According to HSE06, AlBN2 (Pmm2, No. 25) has a calculated VBM–CBM gap of 3.9 eV.
According to HSE06, Sn3Br4I2 (P-3m1, No. 164) (-1% equibiaxial strain in (0001)) has a calculated VBM–CBM gap of 2.6 eV.
At the ωB97X level, Ba2AlSnAs (P21/m) (on the lattice of Ba2GaSnAs) shows a calculated VBM–CBM gap of 4.4 eV.
According to rev-vdW-DF2, Al2TeSe (P-6m2, No. 187) (in the Ga2TeSe lattice) has a calculated VBM–CBM gap of 0.8 eV.
According to rVV10, C12Cl8N4S2 (C2/m, No. 12) (at 3 GPa) (remark: doubtful: the gap is so narrow that the bands may be crossed or inverted) has a calculated VBM–CBM gap of 0.0 eV.
At the DD-r2SCANH level, Al2SrS4 (I422, No. 97) shows a calculated VBM–CBM gap of 5.7 eV.
At the HLE17 level, Ta2CaO6 (P4/mmm, No. 123) (in the SrTa2O6 lattice) shows a calculated VBM–CBM gap of 2.2 eV. When unstrained Ta2CaO6 (phase not stated) is measured, the band gap is 4.0 eV.
According to r2SCAN, Ru3Ge (Fm-3m, No. 225) (in the Co3Ge lattice) has a calculated VBM–CBM gap of 0.0 eV.
According to PBEsol, Hg3Zn2S2Te3 (Cm, No. 8) has a calculated VBM–CBM gap of 0.0 eV.
According to HSE06, Si7C (Pm, No. 6) (at 2.5 GPa) has a calculated VBM–CBM gap of 0.0 eV.
According to HSE12s, Pt3Fe (I4/mmm, No. 139) (+1.5% equibiaxial strain in (001), other strain components zero) has a calculated VBM–CBM gap of 0.0 eV.
At the HSE12s level, Pt4Ag3 (R3) shows a calculated VBM–CBM gap of 0.0 eV.
At the GW (G₀W₀@PBEsol) level, C26H8I2F14N2O4 (P-1, No. 2) shows a calculated VBM–CBM gap of 3.4 eV.
According to LDA, NiCo (Pmma, No. 51) has a calculated VBM–CBM gap of 0.0 eV.
At the TASK level, VGaO4 (Cmcm, No. 63) (+1.5% [100] uniaxial strain) shows a calculated VBM–CBM gap of 3.9 eV.
At the HSE06 level, MnZnS2 (P3m1) (spins ferromagnetic) shows a calculated VBM–CBM gap of 2.3 eV.
At the rev-vdW-DF2 level, Ni5Nb (F-43m, No. 216) (at 1.5 GPa) shows a calculated VBM–CBM gap of 0.0 eV.
According to PBEsol, MoVSi3C5 (P3m1, No. 156) has a calculated VBM–CBM gap of 0.0 eV.
At the rSCAN level, GeSiC (P-3m1, No. 164) shows a calculated VBM–CBM gap of 0.0 eV.
According to PBEsol, NbAlC2 (P4/mmm, No. 123) has a calculated VBM–CBM gap of 0.0 eV.
According to GW (G₀W₀@PBE), alpha-Ta2C has a calculated VBM–CBM gap of 0.0 eV. As measured, Ta2C (P-3m1) has a band gap of 0 eV (a metal, no gap).
At the HSE06 level, Al5Zn2Ti (C2/m, No. 12) (-1% equibiaxial strain in (010)) shows a calculated VBM–CBM gap of 0.0 eV.
According to HLE17, TiSr3GeO7 (I4mm, No. 107) has a calculated VBM–CBM gap of 2.0 eV.
According to rVV10, Sn3VS7Se (P3m1, No. 156) has a calculated VBM–CBM gap of 0.0 eV.
According to HSE12s, Al5NPAs3 (R3m, No. 160) (at 6 GPa) has a calculated VBM–CBM gap of 0.7 eV.
At the PBEsol level, VCoGe (F-43m) shows a calculated VBM–CBM gap of 0.7 eV.
According to B3PW91, SnSrLi2Se4 (I-42m, No. 121) has a calculated VBM–CBM gap of 3.0 eV.
At the r2SCAN+SOC level, Hf3ZrPd4Ge4 (Pm) (-0.5% biaxial strain in the (001) plane) shows a calculated VBM–CBM gap of 0.0 eV.
At the LDA level, ZnRuBa2O6 (Fm-3m, No. 225) (remark: not the ground state) shows a calculated VBM–CBM gap of 0.0 eV.
According to mBEEF, PbBr4 (C2/c, No. 15) (at 8 GPa) has a calculated VBM–CBM gap of 1.2 eV.
At the PBE0 level, PbGeAs2 (I-42d, No. 122) (at 2 GPa) shows a calculated VBM–CBM gap of 0.8 eV.
According to rev-vdW-DF2, BN (P-6m2) (+3% uniaxial strain along [1-100]) has a calculated VBM–CBM gap of 4.1 eV. In experiments on unstrained BN (P-6m2), the optical gap is 6.04 eV (deep-UV cryogenic micro-photoluminescence of the exciton).